How well do first-principles methods describe AgC2S2O6F6 (P-1)?

Highest zone-center phonon (calculated without LO-TO splitting): calculated: r2SCAN+rVV10 1266 cm⁻¹ | measured: 1278 cm⁻¹ (Raman spectroscopy)
Volume: calculated: HSE06+D3(BJ) 14.01 Å³/atom; rev-vdW-DF2 13.56 Å³/atom; rVV10 13.77 Å³/atom; r2SCAN+D3(BJ) 13.51 Å³/atom; r2SCAN+rVV10 13.15 Å³/atom | measured: 13.86 Å³/atom (293 K, diffraction)